cotunnite-type SrH2 (Pnma), (001) face, 18.0-Å-thick slab by HSE06@PBE → calculated minimum direct energy gap 4.011 eV
GaTeCl (Pnnm), sheet, 2 layers by PBE0@PBE → calculated minimum direct energy gap 3.763 eV
ordered Ga0.2Al0.8As (Imm2), (100) face, 4.0-Å-thick slab by DFT (PBEsol) → calculated minimum direct energy gap 1.825 eV
diamond cubic Si (Fd-3m), (110) face, H-terminated 9.7 Å slab by hybrid DFT (HSE06) → calculated minimum direct energy gap 1.747 eV; vs expt.: bulk Si (Fd-3m): smallest direct gap 3.4 eV (298 K, at Γ)
As1 Ga4 P2 Sb1 (R3m), (11-20) face, 10.2-Å-thick slab by HSEsol → calculated minimum direct energy gap 1.440 eV
GaAl2PAs2 (Imm2), (010) surface, 6.0 Å film by GLLB-SC → calculated minimum direct energy gap 1.634 eV
LaSO (Cmce), (110) surface, 8.0 Å film by HSE06@PBE → calculated minimum direct energy gap 3.161 eV
rock-salt MgO, (110) face, 7.4-Å-thick slab by DFT (r2SCAN) → calculated minimum direct energy gap 2.474 eV; vs expt.: bulk MgO (Fm-3m): band gap 8.0 eV (probably optical gap)
Al4PBi2Sb (P3m1), (11-20) surface, 10.8 Å film by DFT (PBE) → calculated minimum direct energy gap 0.873 eV
wurtzite ZnSe, (11-20) face, 8.0-Å-thick slab by DFT (r2SCAN) → calculated minimum direct energy gap 2.687 eV; vs expt.: bulk ZnSe (wurtzite, P63mc): band gap 2.8 eV (300 K, direct)
α-quartz SiO2, (0001) face, 7.3-Å-thick slab by PBE0@PBE → calculated minimum direct energy gap 6.328 eV; vs expt.: bulk SiO2 (P42/mnm): optical gap 8.75 eV (single crystal, 290 K, optical absorption threshold)
NaYF4 (R-3m), (11-20) surface, 7.9 Å film by PBE0@PBE → calculated minimum direct energy gap 9.047 eV
SrCeO3 (P3m1), (11-20) surface, 7.7 Å film by hybrid DFT (HSE06) → calculated minimum direct energy gap 3.639 eV
B1 PbTe, (001) face, 12.9-Å-thick slab by DFT (PBE) → calculated minimum direct energy gap 1.054 eV; vs expt.: bulk PbTe (rocksalt, Fm-3m): smallest direct gap 0.32 eV (300 K)
half-Heusler LiCdAs (F-43m), (110) surface, 11.2 Å film by DFT (PBEsol) → calculated minimum direct energy gap 0.362 eV
Al1 As3 Ga3 Sb1 (Cm) by HSE06@PBE → calculated minimum direct energy gap 1.046 eV
ScCu3In2O6 (C2/m) by hybrid DFT (HSE06) → calculated minimum direct energy gap 2.424 eV
Ga1 In1 Se1 Te1 (R3m), 2D form, 2L by HSE06@PBE → calculated minimum direct energy gap 0.823 eV
Bi3SbTe6 (Cm), sheet, 1 layer by GLLB-SC → calculated minimum direct energy gap 1.862 eV
MgSiO3 (R3c), (11-20) surface, 9.7 Å film by HSE06@PBE → calculated minimum direct energy gap 5.472 eV; vs expt.: bulk MgSiO3 (enstatite, Pbca): band gap 8.8 eV (300 K, normal-incidence specular reflectance)
Ag1 N1 O2 (Imm2), 2D form, 3L by r²SCAN+D3(BJ) → calculated minimum direct energy gap 1.650 eV
As1 In3 N2 (Imm2), (100) face, 7.5-Å-thick slab by DFT-LDA → calculated minimum direct energy gap 0.809 eV
4H-ZnS by DFT (r2SCAN) → calculated minimum direct energy gap 2.602 eV; vs expt.: band gap 3.85 eV (4H)
GaAlSb2 (R3m) by PBE0@PBE → calculated minimum direct energy gap 1.177 eV